DFT results

Calculations on HgPbS (#31) with r2SCAN meta-GGA (remark: without LO-TO splitting) yield a top zone-centre optical mode of 222 cm-1. With r2SCAN meta-GGA, we obtain for NiPd3Zn4As4 (P-43m) an atomic volume of 16.8 Å3/atom. With r2SCAN meta-GGA, we obtain for Ba2Sr3Pt (C2/m) an a-axis lattice constant of 7.482 Å, a b lattice parameter of 22.65 Å, a cell parameter along the c axis of 4.491 Å, a density ρ of 3.996 g/cm³, a mean nearest-neighbor separation of 3.483 Å and an average bond length from Pt to its 6 closest atoms of 3.008 Å. Calculations on RbMgTeI (#156) with HSE06 hybrid DFT yield an average electron effective mass of 0.23 m_e. With r2SCAN meta-GGA, we obtain for BeZnS₂ (#156) (-1% uniaxial deformation along [11̄00]) a strain energy of 0.680 meV/atom and an applied uniaxial stress (σ > 0 for tension) of -1.204 GPa. With GGA-PBEsol, we obtain for La7In (Fm-3m) a near-Fermi-level density of states (DOS, window half-width ≈ 0.2 eV) of 1.253 states/eV per atom. Calculations on W6GeSi2 (P-62m) with HSE06 hybrid DFT yield an E_f of 0.13 eV atom⁻¹. With MACE-MPA-0 (machine-learned potential), we obtain for MnNiCu₂ (#119) a C44 of 95.97 GPa, a Voigt-Reuss-Hill Poisson ratio ν_VRH of 0.308, a longitudinal wave speed cL in a polycrystal of 5.285 km/s, a vt (polycrystal) of 2.784 km/s and an elastic-constant Debye temperature TD of 402.4 K. With GGA-PBEsol, we obtain for SrGe2S3 (P-3m1) an elastic-constant Debye temperature TD of 371.4 K. Calculations on NaBeAs (P-6m2) with PET-OMAD-S (machine-learned potential) yield an atomic volume of 18.9 Å3/atom. As measured, NaBeAs (P63/mmc) has a volume of 18.85 Å³/atom (diffraction). With GGA-PBEsol, we obtain for K₂TlTaSe₄ (#121) (-3.6% equibiaxial strain in (001)) a calculated min. direct gap of 1.895 eV. With r2SCAN meta-GGA, we obtain for Sc₃Ag₂Al (#164) an atomic volume of 19.8 Å3/atom. Calculations on HgZn₄Te₅ (#156) with MACE-MPA-0 (machine-learned potential) yield a bulk elastic modulus of 44 GPa. With PET-OMat-S (machine-learned potential), we obtain for Mn₂RuAl₂Ga (#107) (remark: doubtful: the cell and its end members may not have kept one structure) a mixing energy relative to Mn₂RuAl₃ and Mn₂RuGa₃ in the P4/mmm structure of -2.856 meV/atom. Calculations on RbCdYBr₅Cl (#1) (+1% uniaxial deformation along [001]) with r2SCAN meta-GGA yield a wavenumber of the lowest-lying optical phonon at the Brillouin zone centre (negative if imaginary) of 33.63 cm-1, an average high-frequency dielectric constant of 2.856 and a directionally averaged long-wavelength refractive index of 1.690. With GGA-PBEsol, we obtain for MnSi₂ (#180) a bulk elastic modulus of 207 GPa.